formula  symmetry  case  lab value  theory  remark  result
ordered Hf<sub>0.5</sub>Ti<sub>0.5</sub>Mo<sub>0.5</sub>W<sub>0.5</sub>O<sub>4</sub>  Pmmm, #47  -  -  revPBE  -  net spin moment 0.22 μB/atom
P<sub>2</sub>Zn<sub>3</sub>  Pn-3m, #224  -  -  DFT-r2SCAN  -  DOS within ~0.2 eV of E<sub>F</sub> 0.076 states/eV per atom
ordered Na<sub>3.5</sub>Li<sub>0.5</sub>B<sub>2</sub>O<sub>5</sub>  P1, #1  (001) in-plane biaxial strain of -1%  -  DFT-PBE  -  V/N 11.4 Å³/atom
Co3Au3O8  R32  -  -  AM05  doubtful: it includes the strain energy of another functional's geometry  enthalpy of formation -0.31 eV atom⁻¹
B<sub>2</sub>NP  P-6m2, #187  -  -  PBE+D3(BJ)  -  lattice constant a 2.911 Å; c-axis lattice parameter 7.156 Å; ρ<sub>calc</sub> 2.106 g/cm³; mean nearest-neighbour distance 1.681 Å
CuBr  Pa-3  -  -  GFN1-xTB (tight binding)  -  lowest zone-center optical phonon frequency (negative if imaginary) 39.83 cm^-1
thortveitite-type Ge<sub>2</sub>In<sub>2</sub>O<sub>7</sub>  -  (010) in-plane biaxial strain of +3.6%  unstrained Ge2In2O7 (C2/m): volume = 12.73 Å³/atom (300 K, diffraction)  DFT-PBE  -  V/N 13.9 Å³/atom
Hf2ZrTiO8  Pmm2  -  -  HSEsol  -  theoretical direct gap E<sub>g</sub>,dir 3.833 eV
ordered K<sub>0.5</sub>Rb<sub>0.5</sub>H  P4/mmm, #123  -  -  DFT-HSE06  -  theoretical energy band gap 3.50 eV
ZnSiO3  Ibam  -2.25% biaxial strain in the (001) plane  unstrained ZnSiO3 (amorphous): density = 3.86 g/cm³ (glass)  DFT-PBE  -  lattice constant a 9.257 Å; b 10.77 Å; c-axis lattice parameter 5.630 Å; ρ<sub>calc</sub> 3.350 g/cm³; mean nearest-neighbour distance 1.694 Å; d<sub>min</sub>(O–first shell) 1.626 Å
LaSc4InN6  C2/m  -  -  PET-OMAD-S (machine-learned potential)  without LO-TO splitting  highest Γ-point phonon frequency 604 cm^-1
AlC<sub>3</sub>Ti<sub>2</sub>W<sub>2</sub>  P3m1, #156  +1.5% (0001) biaxial strain, out-of-plane dimension fixed  -  DFT-r2SCAN  -  DOS within ~0.4 eV of E<sub>F</sub> 0.289 states/eV per atom; strain energy E<sub>s</sub> 9.290 meV/atom; average in-plane stress (σ<sub>xx</sub> + σ<sub>yy</sub>)/2 (tensile > 0) 8.183 GPa
CuNi3  Pm-3m  at 6 GPa  -  DFT-r2SCAN  doubtful  DOS within ~0.2 eV of E<sub>F</sub> 0.867 states/eV per atom; DOS spin polarization near E<sub>F</sub> -63.81 %
F<sub>3</sub>Ga<sub>2</sub>In<sub>2</sub>P<sub>3</sub>  R3, #146  -  -  DFT (LDA)  -  lattice constant a 6.412 Å; c-axis lattice parameter 16.63 Å; ρ<sub>calc</sub> 4.366 g/cm³; mean nearest-neighbour distance 2.217 Å
BaCrNbO<sub>6</sub>Pb  F-43m, #216  -  -  DFT-PBE  -  enthalpy of formation -2.31 eV atom⁻¹
rutile-type O<sub>2</sub>Zr  -  -  O2Zr (baddeleyite, P21/c): formation enthalpy = -1100.6 kJ/mol  rVV10  doubtful: it includes the strain energy of another functional's geometry  enthalpy of formation -3.63 eV atom⁻¹